Ti2Sn (P63/mmc) was studied in DFT (LDA) (remark: without LO-TO splitting), where its highest zone-center phonon frequency equals 294 cm-1.
Co5Al4Ge (P4/mmm) (+0.5% uniaxial strain along [001]) was studied in DFT-PBEsol (remark: without LO-TO splitting), where its highest zone-center phonon frequency equals 403 cm-1.
Hg4MgSe3Te2 (R3m) was studied in DFT-PBEsol (remark: without LO-TO splitting), where its highest zone-center phonon frequency equals 246 cm-1.
Within PET-OMat-S+D3(BJ) (machine-learned potential), PbCdSeTe (P3m1) (under 1.5 GPa) (remark: without LO-TO splitting) is found to have a highest zone-center phonon frequency of 170 cm-1.
scheelite-type zirconium germanate (-1.5% equibiaxial strain in (001)) was studied in DFT-r2SCAN (remark: without LO-TO splitting), where its highest zone-center phonon frequency equals 818 cm-1. Experimentally, unstrained ZrGeO4 (I41/a) has a highest zone-centre phonon of 802 cm⁻¹ (powder, Raman spectroscopy).
Ti3AuN (Pm-3m) (+3% biaxial strain in the (001) plane) was studied in HISS (remark: doubtful: the cells may be in different spin or electronic states, so their differences needn't come from the stated change; without LO-TO splitting), where its highest zone-center phonon frequency equals 695 cm-1.
Ga2AlP2Sb (Imm2) was studied in MACE-MPA-0 (machine-learned potential) (remark: without LO-TO splitting), where its highest zone-center phonon frequency equals 404 cm-1.
Within DFT-PBEsol, Mo4TiNb (Cmmm) (remark: without LO-TO splitting) is found to have a highest zone-center phonon frequency of 271 cm-1.